DFT results

As measured, NaPN2 (I-42d) has a volume of 10.78 Å³/atom (diffraction). Calculations on chalcopyrite NaPN2 (I-42d) with PBE0 yield a volume of 10.7 Å³ per atom. Calculations on B4 Ca1 Hg1 O8 (#2) with HSE yield a volume of 12.1 Å³ per atom. With r²SCAN, we obtain for Bi1 Li1 Se2 (#166) a volume of 24.3 Å³ per atom. Calculations on RbKCu2H4 (C2) with r²SCAN yield a volume of 16.6 Å³ per atom. As measured, B2 Ba1 Rh2 (I4/mmm) has a volume of 17.24 Å³/atom (diffraction). With GGA-PBEsol, we obtain for B2 Ba1 Rh2 (#139) a volume of 17.0 Å³ per atom. With r²SCAN, we obtain for Ac3 Al2 S7 (#173) a volume of 25.2 Å³ per atom. In the lab, MgO (Fm-3m) shows a volume of 9.33 Å³/atom (298 K, diffraction). With HSE, we obtain for MgO (Pm-3m) a volume of 9.0 Å³ per atom. Calculations on Ca3 I3 Sb1 (#221) with r²SCAN+rVV10 yield a volume of 36.2 Å³ per atom. When IrTe2 (C2) is measured, the volume is 23.77 Å³/atom (100 K, diffraction). With GGA-PBE, we obtain for 1T-IrTe₂ a volume of 25.4 Å³ per atom. Calculations on Ba2 Cs1 Lu1 S4 (#65) with r²SCAN+rVV10 yield a volume of 30.0 Å³ per atom. With r²SCAN, we obtain for Bi2 Cl8 Hg3 Se2 (#12) a volume of 28.2 Å³ per atom. With vdW-DF3-opt2, we obtain for I1 Si1 (#194) a volume of 32.4 Å³ per atom.